DFT results

orthorhombic AlGaCs2H4 in Pmma was studied in G0W0@r²SCAN, before the exciton, where its calculated G0W0 band gap without excitonic effects equals 1.82 eV.
Within hybrid DFT (HSE06), hexagonal PtYAs in P63/mmc is found to have a calculated band gap E_g of 0.00 eV.
Within PET-OMat, orthorhombic PtCeSi in Imm2 (temperature: 1200) is found to have a thermal expansion anisotropy (α_max − α_min along the cell axes) from 300 K to 1200 K in MD with a universal potential of 12.5 10⁻⁶/K.
KMnF3 in I4/mcm was studied in r²SCAN+U fit to orders, Monte Carlo, where its Néel point from a spin-model fit to magnetic orders equals 80 K. As measured, KMnF3 (I4/mcm) has a Néel temperature of 86.6 K (by photopyroelectric calorimetry, on a single crystal).
orthorhombic Ti2CaO4 in Cmcm was studied in DFT (r2SCAN), where its magnetization M equals 0.00 μB per atom.
Within DFT (r2SCAN), hexagonal Zn2Ru3La in P6/mmm (spin-unpolarized) is found to have a mean atomic volume of 17.2 Å³ per atom.
Within r²SCANh, tetragonal perovskite barium metatitanate is found to have an E_form of -3.43 eV/atom. Experiment gives it a formation enthalpy of -1659.8 kJ/mol (298 K).
Within DFT (r2SCAN), orthorhombic TcV2Si in Ama2 is found to have a magnetization M of 0.00 μB per atom.
cubic TcZr2Li in Fm-3m was studied in isotropic Eliashberg theory in PBEsol, where its isotropic Eliashberg T_c equals 2.9 K.
Within hybrid DFT (HSE06), orthorhombic CsH2AsO4 (caesium dihydrogen arsenate) in Fdd2 is found to have a calculated band gap E_g of 6.06 eV.
Within DFT (r2SCAN), rhombohedral NaGaO2 (sodium metagallate) in R-3m is found to have a calculated density of 5.08 g/cm3, an energy relative to competing phases of 16 meV/atom and a cohesive energy (E_coh) of 4.44 eV/atom. Experiment gives NaGaO2 (β-NaFeO2 type, Pna21) a density of 3.91 g/cm³.
tetragonal Mo5LiAs4 in I-4 was studied in DFT (r2SCAN), where its calculated density equals 8.18 g/cm3, its energy relative to competing phases equals 41 meV/atom, its cohesive energy (E_coh) equals 4.45 eV/atom and its density of states at the Fermi energy equals 0.47 per eV per atom.
monoclinic Sr2PCl in C2/m was studied in hybrid DFT (HSE06), where its calculated min. direct gap equals 2.11 eV.
Within r²SCAN+rVV10, rhombohedral perovskite potassium metaniobate is found to have a calculated density of 4.65 g/cm3 and a cohesive energy (E_coh) of 6.08 eV/atom. Measurements on KNbO3 (rhombic, Amm2) find a density of 4.64 g/cm³.
rhombohedral Al2MgTe4 in R-3m was studied in HSEsol, where its calculated band gap E_g equals 1.40 eV.
hexagonal BaS2 (barium disulfide) in P63/mmc was studied in HSE06+D3, where its calculated band gap E_g equals 3.12 eV. Experiment gives BaS2 (C2/c) a band gap of 2.72 eV (nanostructure, diffuse reflectance).